First-principles data

We ran rVV10 on trigonal zirconium tin selenide ZrSn3Se8 (P-3m1) (remark: doubtful: the gap is so narrow that the bands may be inverted) and found that its electron effective mass m* is 0.37 m₀. We ran PBEsol on tetragonal rubidium calcium zinc fluoride Rb2CaZnF6 (P4/mmm) and found that its cell length a is 4.325 Å, its unit cell dimension c is 8.426 Å, its density ρ is 4.112 g/cm³ and its mean distance to the closest neighbouring atom is 2.252 Å. When Y3In4AlN8 (C222) is calculated with MACE-MPA-0+D3(BJ) (machine-learned potential), the V/N is 13 Å³ per atom. When PbSnSTe (Pmm2) (+1.5% biaxial strain in the (001) plane) is calculated with PBE, the V/N is 32 Å³ per atom. We ran PBEsol on tetragonal silver vanadium oxide Ag4VO4 (I-4) ((100)-plane biaxial strain: +0.5%) and found that its unit cell dimension c is 4.264 Å, its density ρ is 7.004 g/cm³, its mean distance to the closest neighbouring atom is 1.956 Å, its shortest Ag–neighbor distance in the first coordination shell is 2.234 Å, its longest Ag bond length in the first coordination shell is 2.396 Å and its ε⊥ (normal to the (100) plane) is -0.593 %. When tetragonal Ru-Co-Ni compound Ru5Co4Ni (P4/mmm) (with the lattice vectors of Fe5Co4Ni) is calculated with PBEsol (remark: doubtful), the total magnetic moment per atom is 0.5 Bohr magnetons per atom. When orthorhombic Fe-Co-Pt compound FeCo2Pt (Pmm2) (uniaxial strain ∥ [010]: +1.6%) is calculated with PBEsol, the total magnetic moment per atom is 1.6 Bohr magnetons per atom. When orthorhombic vanadium niobium oxide VNbO4 (Cmmm) ((010)-plane biaxial strain: +1%) is calculated with PBE, the computed band gap Eg is 0.0 eV. We ran r2SCAN on In2GaAlS5O (Cm) and found that its cell length a is 15.46 Å, its b-axis length is 3.584 Å, its unit cell dimension c is 7.186 Å, its density ρ is 4.329 g/cm³, its mean distance to the closest neighbouring atom is 2.272 Å and its β (conventional cell) is 104.5 °. When wurtzite GaAs (P63mc) is calculated with PET-MAD-S 1.6 (machine-learned potential), the VRH shear modulus G is 40.26 GPa, the modulus of elasticity (Hill average) is 99.68 GPa, the elastic constant C11 is 122.6 GPa, the elastic constant C12 is 40.50 GPa, the elastic constant C13 is 25.59 GPa and the elastic constant C33 is 141.8 GPa. Experiment gives GaAs (F-43m) a shear modulus of 46.6 GPa and a Young's modulus of 123 GPa. We ran r2SCAN on tetragonal tantalum phosphide TaP (I4_1md) and found that its cell length a is 3.323 Å, its unit cell dimension c is 11.41 Å, its density ρ is 11.17 g/cm³, its mean distance to the closest neighbouring atom is 2.526 Å, its shortest Ta–neighbor distance in the first coordination shell is 2.526 Å and its longest Ta bond length in the first coordination shell is 2.535 Å. When it is measured, a = 3.317, c = 11.33 Å and the density is 11.1 g/cm³ (given as specific gravity). We ran SevenNet-l3i5 (machine-learned potential) on ThPd2Si2 (I4/mmm) (+2.4% biaxial strain in the (001) plane, other dimensions held) and found that its wavenumber of the lowest-lying optical phonon at the Brillouin zone centre (negative if imaginary) is 66.19 cm⁻¹. When VSnS3Se (P3m1) is calculated with PBE+D3(BJ), the cell length a is 3.513 Å, the unit cell dimension c is 11.53 Å, the density ρ is 4.644 g/cm³, the mean distance to the closest neighbouring atom is 2.499 Å, the shortest Se–neighbor distance in the first coordination shell is 2.657 Å and the longest Se bond length in the first coordination shell is 2.657 Å. We ran MACE-MPA-0+D3(BJ) (machine-learned potential) on hexagonal ordered WS1.5Se0.5 (P-6m2) (ordered P-6m2 structure with 20% unlike-atom pairs) and found that its configurational energy (P3m1 ordering taken as zero) is 1.310 meV per atom. When rhombohedral ordered Mg0.5Zn0.5O (R3m) ((10-10)-plane biaxial strain: -1%) is calculated with PET-MAD-S 1.6 (machine-learned potential), the elastic strain energy is 1.499 meV per atom and the mean in-plane stress σ∥ (positive = tensile) is -2.008 GPa. We ran MACE-MPA-0 (machine-learned potential) on Ti2VC3 (I4/mmm) and found that its elastic constant C44 is 166.8 GPa, its ν (Hill average) is 0.226, its longitudinal acoustic velocity (polycrystalline average) is 10.43 km s⁻¹, its isotropic aggregate VS is 6.207 km s⁻¹ and its Debye temperature from elastic constants is 956.6 K. When orthorhombic O5P2 (Fdd2) is calculated with LAK (remark: doubtful: it includes the strain energy of another functional's geometry), the formation energy is -2.2 eV atom⁻¹. As measured, O5P2 (Fdd2) has a formation enthalpy of -3096 kJ/mol for P4O10, or -2.292 eV/atom (orthorhombic, 298 K). When tetragonal strontium nickel germanide SrNi2Ge2 (I4/mmm) is calculated with PBE, the V/N is 18 Å³ per atom. When TaNbSb2 (Imm2) is calculated with PET-MAD-S 1.6 (machine-learned potential), the formation energy is -0.1 eV atom⁻¹. We ran rev-vdW-DF2 on trigonal tin molybdenum selenide SnMoSe4 (P-3m1) and found that its formation energy is -0.3 eV atom⁻¹. When rhombohedral zirconium titanium niobium nitride ZrTi2Nb2N5 (R3m) is calculated with LAK (remark: doubtful: it includes the strain energy of another functional's geometry), the formation energy is -1.4 eV atom⁻¹. When orthorhombic ordered AlP0.25As0.75 (Amm2) (strained +3.6% in shear between [001] and [010]) is calculated with MACE-MPA-0 (machine-learned potential) (remark: without LO-TO splitting), the highest-frequency Γ mode without LO–TO splitting is 384 cm⁻¹. We ran PBEsol on trigonal Pd-Ag-Cu-In compound Pd3AgCuIn (P3m1) and found that its V/N is 15 Å³ per atom. We ran LDA on tetragonal lanthanum manganese bismuth oxide LaMnBiO (P4/nmm) (at 4 GPa) and found that its largest local magnetic moment (spin contribution) is 4.145 μ_B. When tetragonal lutetium yttrium aluminum oxide LuYAl2O6 (P4/mmm) is calculated with MACE-MPA-0 (machine-learned potential), the formation energy is -3.3 eV atom⁻¹. When trigonal gold indium sulfide AuInS2 (P3m1) is calculated with PET-MAD-S 1.6 (machine-learned potential), the wavenumber of the lowest-lying optical phonon at the Brillouin zone centre (negative if imaginary) is 23.90 cm⁻¹. When trigonal tin rhenium sulfide SnReS4 (P3m1) is calculated with PBE, the electronic density of states near the Fermi level (within about 0.2 eV) is 0.414 states/eV per atom, the spin polarisation in the vicinity of the Fermi level is 76.91 % and the largest local magnetic moment (spin contribution) is 0.857 μ_B. When orthorhombic scandium lead tantalum oxide ScPb2TaO6 (Amm2) ((001)-plane biaxial strain: +2%) is calculated with PBE, the wavenumber of the lowest-lying optical phonon at the Brillouin zone centre (negative if imaginary) is 34.40 cm⁻¹. When cubic ordered PbHf0.5Ti0.5O3 (Fm-3m) is calculated with PBE, the computed direct gap Eg,dir is 2.530 eV. We ran r2SCAN on cubic perovskite CsF3Sn and found that its computed band gap Eg is 1.7 eV. When monoclinic platinum palladium nickel silicide PtPd2NiSi4 (Pm) is calculated with MACE-MPA-0 (machine-learned potential), the VRH shear modulus G is 65.44 GPa and the modulus of elasticity (Hill average) is 172.2 GPa. When tetragonal Co-Ni-Al compound Co4NiAl5 (P4/m) is calculated with PW91, the total magnetic moment per atom is 0.1 Bohr magnetons per atom.